Calculated properties

compound & symmetry & case & functional & remark & calculated band gap [eV] & measured \\
\hline
MgScGaO4 & R3m & +3% biaxial strain in the (0001) plane & DFT-HSE06 & - & 4.72 & - \\
FeSi-type ruthenium monosilicide & - & - & PBE0@PBE & doubtful: the step to a band edge, which was taken from another method's bands, may not hold here & 0.86 & band gap 0.26 eV (electrical transport) \\